First-principles data

PET-OMat-S (machine-learned potential) gives Ni2PdInSn2 [Imma] a cell volume per atom of 18.7 Å³ per atom.

PET-OMat-S (machine-learned potential) gives Mg3Zn3S2Te3Se [Cm] (+2% uniaxial strain along [010]) a strain-induced change in total energy of 1.814 meV atom⁻¹ and a uniaxial normal stress (compression negative) of 1.078 GPa.

PBEsol predicts that orthorhombic tungsten titanium silicide (WTiSi) [Pmmn, no. 59] (on the lattice of WMoSi) has a λep of 0.561 and an electron MFP at room temperature of 3.369 nm.

PBEsol gives La2Mn3CoGe4 [C222] a cell volume per atom of 17.2 Å³ per atom.

r²SCAN gives rhombohedral PdAg2Sn4 intermetallic [R-3m, no. 166] (on the lattice of PdCu2Sn4) an avg. NN distance rNN of 2.656 Å and an average of the 8 shortest interatomic distances from the Ag site of 2.758 Å.

PBEsol gives CsRbLiInH6 [P3m1] a static k value of 10.7.

HSE06 predicts that orthorhombic W2CoCu intermetallic [Pmm2, no. 25] has a cell volume per atom of 13.2 Å³ per atom.

r2SCAN+D3(BJ) predicts that NbSe2 [C2/m] has a density ρ of 6.344 g/cm³, an avg. NN distance rNN of 2.599 Å and an average distance between Nb and its 4 nearest neighbours of 2.599 Å. In the lab, NbSe2 (hexagonal, P63/mmc) shows a density of 6.3 g/cm³ (298 K).

EAM (force field) gives orthorhombic TiAg intermetallic [Pmma, no. 51] (-1.2% biaxial strain in the (010) plane) a lowest optical phonon frequency at Γ (imaginary shown as negative) of 70.77 cm⁻¹.

r2SCAN+D3(BJ)-ATM predicts that monoclinic ordered Mg0.25Zn0.75Se [Pm, no. 6] has an average electron effective mass of 0.15 m_e.

r2SCAN+D3(BJ) predicts that tetragonal Cd4Cl3FAt4 [I-42m, no. 121] has a direction-averaged hole mass mh (harmonic mean) of 1.061 m_e.

r²SCAN gives cubic iron gallium nitride (Fe3GaN) [Pm-3m, no. 221] a cell volume per atom of 10.1 Å³ per atom.

PET-OMat-S+D3(BJ) (machine-learned potential) predicts that tetragonal Cd3Be2SeTe4 [I-4m2, no. 119] has a K0 of 49 GPa.

HSE06 gives cubic MgIr2 intermetallic [Fd-3m, no. 227] a D(E) averaged from about 0.2 eV below to about 0.2 eV above EF of 0.673 states/eV per atom.

HSE06 predicts that tetragonal ordered BeMgSe0.5Te1.5 [P-4m2, no. 115] has a calculated minimum direct energy gap of 2.767 eV.

PBEsol predicts that tetragonal cadmium tin sulfide (CdSnS2) [P4/mmm, no. 123] (on the lattice of CdPbS2) has a D(E) averaged from about 0.2 eV below to about 0.2 eV above EF of 0.190 states/eV per atom and an average Fermi velocity of 6.577 10⁵ m/s.

MACE-MPA-0 (machine-learned potential) gives Ti2W [Cmcm] a cell volume per atom of 16.2 Å³ per atom.

r2SCAN+SOC gives orthorhombic SrCu3Ag2 intermetallic [Imm2, no. 44] a D(E) averaged from about 0.4 eV below to about 0.4 eV above EF of 0.384 states/eV per atom and a mixing enthalpy with respect to F-43m SrAg5 and F-43m SrCu5 of 60.66 meV atom⁻¹.

PBEsol gives triclinic indium aluminum gallium antimonide (In2AlGa3Sb6) [P1, no. 1] a G_VRH of 26.34 GPa, a VRH-averaged elastic modulus E of 66.86 GPa, a VRH Poisson's ratio of 0.269, an empirically estimated Vickers hardness of 3.977 GPa, a polycrystalline longitudinal elastic wave velocity vl of 3.922 km/s and a polycrystalline transverse sound velocity of 2.204 km/s.

PBEsol gives CsLi2TeCl [I4mm] a K0 of 14 GPa.

rMGGAC predicts that monoclinic Li2YSbSe4 [P2/m, no. 10] has a direction-averaged hole mass mh (harmonic mean) of 0.327 m_e.

r²SCAN gives monoclinic yttrium scandium aluminum nitride (YScAl2N4) [P2/m, no. 10] (+3.6% biaxial strain in the (001) plane) a cell volume per atom of 11.3 Å³ per atom.

PBEsol predicts that tetragonal francium rubidium tantalum oxide (FrRb2TaO4) [I-42m, no. 121] has an average electron effective mass of 0.44 m_e.

EAM (force field) predicts that cubic MgTaCu4 intermetallic [F-43m, no. 216] has a polycrystalline longitudinal elastic wave velocity vl of 4.161 km/s, a polycrystalline transverse sound velocity of 2.087 km/s and a Debye temperature (elastic) of 285.9 K.

r²SCAN gives orthorhombic B3AlSb3As [Amm2, no. 38] (at 1.5 GPa) a cell volume per atom of 19.2 Å³ per atom.

r²SCAN gives orthorhombic SbNbO4 [Cmc2_1, no. 36] a lowest optical phonon frequency at Γ (imaginary shown as negative) of 62.99 cm⁻¹.

HSE06 predicts that Sc7InN8 [P4/mmm] has a formation energy from the elements of -1.79 eV/atom.

MACE-MPA-0 (machine-learned potential) gives cubic MnCo intermetallic [Pm-3m, no. 221] (+2.4% biaxial strain in the (110) plane) a lowest optical phonon frequency at Γ (imaginary shown as negative) of 194.6 cm⁻¹.

PBEsol gives tetragonal ordered Ge0.75Sn0.25 [P-4m2, no. 115] a formation energy from the elements of 0.04 eV/atom.

HISS predicts that orthorhombic titanium zinc cobalt nitride (Ti4ZnCoN2) [Amm2, no. 38] (remark: doubtful: the cell and its end members may not have kept one structure) has a mixing enthalpy with respect to Cmcm Ti2ZnN and Cmcm Ti2CoN of -1.039 meV atom⁻¹.

PBEsol gives rhombohedral LaLiSTe [R-3m, no. 166] (+1.5% biaxial strain in the (10-10) plane) (remark: without LO-TO splitting) a maximum zone-center phonon frequency (no LO-TO splitting) of 299 cm⁻¹.

LAK gives NaInS2 [R-3m] a cell volume per atom of 21.3 Å³ per atom. Experiment gives NaInS2 (R-3m) a volume of 20.76 Å³/atom (diffraction).